Computed values

According to PBE+D3(BJ), CuAsBr4 (C2/m) has a shortest Br–X distance (X in the first shell) of 2.598 Å and a longest Br–neighbour distance in the first coordination sphere of 2.833 Å. According to PET-MAD-S 1.6+D3(BJ) (machine-learned potential), a 2D sheet of BiSbSe₂Te (uniaxially strained by +1% along a shortest lattice vector) has an elastic strain energy of 0.532 meV per atom and a uniaxial stress as force per unit width (positive for tension) of 0.555 N/m. At the CHGNet 0.3.0 (machine-learned potential) level, MgZnAl₄O₈ (F4̄3m) (biaxial ε∥ = -0.75%, (111) plane) shows a volume per atom of 9.7 Å³ per atom. According to r2SCAN meta-GGA, a 2D sheet of hafnium(IV) selenide has an electron affinity of 4.91 eV. According to HSEsol, ScInN2 (R-3m) has a calculated lowest direct band-gap energy E_dir of 2.381 eV. At the PET-OMat-S (machine-learned potential) level, Pt₂HgSe₃ (P3̄m1) shows a volume per atom of 22.2 Å³ per atom. In experiments on Pt2HgSe3 (C2/m), the volume is 23.82 Å³/atom (diffraction). At the DFT (PBEsol) level, Sc₂Cl₃Br₃ (Pm) shows a volume per atom of 29.8 Å³ per atom. According to HSE06@PBE, WSeTe (P6₃mc) (+2% axial strain in the [112̄0] direction) has a calculated lowest direct band-gap energy E_dir of 1.818 eV. According to MACE-MPA-0 (machine-learned potential), MgCo6Sn6 (P6/mmm) has a compression modulus of 119 GPa. According to DFT-LDA, SiGe (P3m1) (at 4 GPa) has a volume per atom of 19.7 Å³ per atom. At the r2SCAN meta-GGA level, PdHf₂ (Fm3̄m) shows a D(E) averaged from about 0.2 eV below to about 0.2 eV above EF of 1.343 states/eV per atom and an average band velocity magnitude at EF of 2.927 10⁵ m/s. According to PET-OMat-S (machine-learned potential), TiNbCo6 (P4/mmm) has an elastic modulus C44 of 150.4 GPa, a Poisson's ratio (Hill) of 0.280, a polycrystalline longitudinal sound velocity of 6.206 km/s, a transverse elastic wave velocity in the polycrystal of 3.431 km/s and a Debye temperature from elastic wave velocities of 500.5 K. According to PBE+D3(BJ), rhombohedral bismuth triselenide (R3̄m) (biaxial ε∥ = +1.6%, (0001) plane) has a volume per atom of 28.6 Å³ per atom. As measured, unstrained Bi2Se3 (R-3m) has a volume of 28.38 Å³/atom (diffraction). At the DFT (PBE) level, VFeCoGe (F-43m) (-2.25% uniaxial strain along [111]) shows a magnetic moment per atom of 0.49 μB per atom. In experiments on unstrained VFeCoGe (alloy, Im-3m), the saturation moment per atom is 0.4481 μB (100 K, magnetization isotherm to 3 T). According to DFT (PBEsol), W₅Mo₂N₇ (P6̄m2) (sheared by +1.5% between the [0001] and [112̄0] axes) has an average nearest-neighbor distance of 2.152 Å, a shortest N–X distance (X in the first shell) of 2.131 Å and a longest N–neighbour distance in the first coordination sphere of 2.246 Å. At the DFT (PBEsol) level, cubic sodium tantalum oxide shows a lowest ω_opt(Γ) (< 0 if imaginary) of -41.96 1/cm, an average high-frequency dielectric constant of 5.277, a mean long-wavelength refractive index of 2.297 and an extraordinary minus ordinary refractive index of 0.000. According to PET-MAD-S 1.6 (machine-learned potential), TaNb5P6 (Cm) has a modulus of rigidity (Hill average) of 98.38 GPa, an E_Hill of 247.2 GPa, a Poisson's ratio (Hill) of 0.257, a polycrystalline longitudinal sound velocity of 6.452 km/s, a transverse elastic wave velocity in the polycrystal of 3.692 km/s and a Debye temperature from elastic wave velocities of 485.3 K. At the DFT (PBEsol) level, a 2D sheet of stannous oxide shows an electron affinity of 2.55 eV. According to DFT (PBE), Cd₆ZnS₇ (Cm) (sheared by +3.38% between the [100] and [010] axes) has a calculated bandgap energy of 1.18 eV. At the rSCAN level, indium(II) sulfide (P6₃mc) (remark: doubtful: it includes the strain energy of another functional's geometry) shows a ΔE relative to Pnnm of 308.7 meV per atom. At the DFT-LDA level, SrTiO₂Se (Pmm2) (pressurized to 2.5 GPa) shows a calculated lowest direct band-gap energy E_dir of 1.083 eV. At the DFT (PBEsol) level, Al₃GaS₆ (R3) shows an electron effective mass of 0.72 m_0. At the PET-OMat-S (machine-learned potential) level, MnFe₂Pt₃ (P2/m) shows a volume per atom of 14.3 Å³ per atom. According to DFT (PBEsol), GeSi₃O₈ (C2) (biaxial ε∥ = +2%, (001) plane) has a hole effective mass (harmonic mean over directions) of 2.346 m_0, an elastic strain energy of 1.352 meV per atom and an average in-plane stress (tensile positive) of 0.984 GPa.